Calculated properties

| Compound | Symmetry | Case | Functional | Calculated bandgap [eV] | experimental value |
|---|---|---|---|---|---|
| zirconium oxide | - | film with its surfaces parallel to the (001) planes, approx. thickness 8 Å, S instead of the outermost O | HSE06 hybrid DFT | 2.45 | - |
| monoclinic HfZr₃C₂N₂ | C2 | - | PBE+rVV10L | 0.00 | - |
| tetragonal LaAl₄ | I4/mmm | (1 0 0) surface plane, 6.5 Å thick layer | DFT (PBE) | 0.00 | - |
| zirconium(IV) selenide | - | nanosheet | HSE06@PBE | 1.24 | - |
| orthorhombic Mg₂ZnHgSTe₃ | Pmm2 | - | DFT-LDA | 0.64 | - |
| trigonal CdZn₂Te₃ | P3m1 | - | DFT (PBEsol) | 0.65 | - |
| wurtzite zinc(II) sulfide | - | - | PBE0@PBE | 3.96 | band gap 3.91 eV (2H, 2 K, gap at Gamma) |
| cubic VW₃ | Fm-3m | - | DFT (PBE) | 0.00 | - |
| rhombohedral cadmium(II) chloride | R-3m | nanosheet, layer count 4 | DFT-LDA | 3.27 | bulk CdCl2 (R-3m): band gap 6.4 eV (single crystal, near-normal-incidence reflectance) |
| Li3As | P6/mmm | (11-20) surface, 11.3 Å film | PBE+D3(BJ) | 0.81 | - |
| ScNbCo2Sb2 | R3m | - | DFT-LDA | 0.96 | - |
| trigonal MgZnTe₂ | P3m1 | (11-20) surface plane, 4.5 Å thick layer | HSE06@PBE | 3.52 | - |